Pb2RuBiO6 (space group Fm-3m) / DFT (r2SCAN) / magnetization M 0.30 μB/atom
Tl₂LiMnH₆ (space group P-3m1), at p = 4 GPa / DFT (LDA) / magnetization M 0.19 μB/atom
CdCrRh₄Ga₂ (space group P4/mmm) / MS-PBEl / magnetization M 0.00 μB/atom
V₂GeO₆ (space group C2/m), ferromagnetic configuration / DFT (r2SCAN) / magnetization M 0.22 μB/atom
BaEu2Cu6Al3 (space group C2/m), +3.6% biaxial strain in the (010) plane / HSE12s / magnetization M 1.27 μB/atom
Ti₃Cr₂C₂N₃ (space group I4mm), at p = 4 GPa / DFT (PBEsol) / magnetization M 0.28 μB/atom
Co₂Fe₅Pd (space group Imm2) / HISS / magnetization M 2.45 μB/atom
TiFe₂AlO₆ (space group P4/mmm) / DFT (r2SCAN) / magnetization M 0.77 μB/atom
MgCrBr₆ (space group R-3) / DFT (PBEsol) / magnetization M 0.25 μB/atom
MnTiVO₄ (space group Cm) / DFT (r2SCAN) / magnetization M 0.37 μB/atom
FePd₈ (space group I4/mmm) / DFT (PBEsol) / magnetization M 0.64 μB/atom
FePd2Zn (space group I4/mmm), spins up-down-up-down / DFT (r2SCAN) / magnetization M 0.00 μB/atom
NpB₂Ge (space group R-3m) / MVS / magnetization M 0.85 μB/atom
TiRhCoGe (space group R3m), biaxially strained by +0.8% in the (0001) plane / hybrid DFT (HSE06) / magnetization M 0.00 μB/atom
C₁₂H₃₆Cl₁₂O₆S₆Tc₃ (space group P-1) / r2SCAN0 / magnetization M 0.12 μB/atom
U₄ReOsAl₆ (space group P-3m1) / DFT (r2SCAN) / magnetization M 0.91 μB/atom
ZrCo₅Al₂ (space group R-3m) / DFT (PBEsol) (remark: doubtful) / magnetization M 0.60 μB/atom
MgVO₃ (space group Cmcm), -3% equibiaxial strain in (010), other strain components zero / LDA+U / magnetization M 0.20 μB/atom
CrTe2 (space group Pnnm), +1% biaxial strain in the (001) plane / hybrid DFT (HSE06) (remark: not the ground state) / magnetization M 0.00 μB/atom; vs measured: unstrained CrTe2 (P-3m1): saturation moment per atom 0.7 μB (magnetisation)
Mn₂Co₃Sn (space group P-3m1) / DFT (LDA) / magnetization M 1.50 μB/atom
CrFe3Te4 (space group P-43m) / DFT (LDA) (remark: doubtful) / magnetization M 0.89 μB/atom
CaCrOF₄ (space group Fdd2) / PBE+U / magnetization M 0.29 μB/atom
CrPt12Zn3 (space group P4/mmm), -1.5% biaxial strain in the (001) plane / r2SCAN+rVV10 / magnetization M 0.16 μB/atom
TiMn₂ (space group Fd-3m), tetrahedral magnetic structure / DFT (PBEsol) / magnetization M 0.00 μB/atom
Zr5Ti3Co2Ag6 (space group I4mm), at 10 GPa / DFT (PBEsol) / magnetization M 0.05 μB/atom
Rh₃Co₅ (space group I-4m2), same cell size and shape as Rh₃Ir₅ / rMS-RPBEl / magnetization M 1.61 μB/atom
Fe₃PbTe₂ (space group P6₃/mmc) / rVV10+SOC / magnetization M 1.14 μB/atom
TiWMoCo (space group Imm2) / DFT (PBEsol) / magnetization M 0.24 μB/atom
Cr₂Pd₂AgAu₃ (space group Fmmm) / hybrid DFT (HSE06) / magnetization M 1.11 μB/atom
V₃S₅Se (space group P3m1) / optB86b-vdW+SOC / magnetization M 0.26 μB/atom
RhCoNi₂Pt₂ (space group P1), same cell size and shape as RhCoNi₂Ag₂ / DFT (PBEsol) / magnetization M 0.82 μB/atom
Co₄Ni₄N (space group I4/mmm), uniaxially strained by +1.2% along [001] / MS1 / magnetization M 1.01 μB/atom